{"compound": "stannite HgCu2GeS4", "space_group": "I-42m, #121", "method": "MACE-MPA-0+D3(BJ) (machine-learned potential)", "volume [Å³/atom]": 20, "lab value": "volume 19.84 Å³/atom (diffraction)"}
{"compound": "triclinic C10H6Cl2N2S2", "space_group": "P-1, #2", "system": "at 1 GPa", "method": "rVV10", "lowest optical phonon at the zone centre (negative if imaginary) [cm⁻¹]": 61.72}